compound & space group & case & theory & remark & result & measured \\
\hline
Ga2AlBAs4 & R3m & - & HISS & - & calculated smallest direct gap 1.125 eV & - \\
NaCa2BiO & P4/mmm & - & B3PW91 & - & calculated smallest direct gap 1.772 eV & - \\
YAlO3 (yttrium monoaluminate) & R-3c & +1.2% (0001) biaxial strain & B3PW91 & - & calculated smallest direct gap 6.968 eV & - \\
MgPb3Sn2S6 & C2/m & at a pressure of 4 GPa & r²SCAN & doubtful: the gap is so narrow that the bands may be crossed or inverted & calculated smallest direct gap 0.102 eV & - \\
Rb2SO2F4 & I4/mmm & - & CAM-B3LYP & - & calculated smallest direct gap 9.729 eV & - \\
ScIn2GaN4 & C2/m & +3% biaxial strain in the (010) plane, other dimensions held & DD-RSH-CAM & - & calculated smallest direct gap 1.702 eV & - \\
Al2B3N5 & I-4m2 & -1% (100) biaxial strain & HSE06 & - & calculated smallest direct gap 4.524 eV; energy relative to the unstrained cell 3.892 meV/atom; mean in-plane stress, positive in tension -8.162 GPa & - \\
MgGeN2 (magnesium germanium nitride) & P3m1 & -3% uniaxial strain parallel to [0001] & HSE06 & - & calculated smallest direct gap 1.474 eV & MgGeN2 (Pna21): band gap 4.28 eV (film, optical transmittance) \\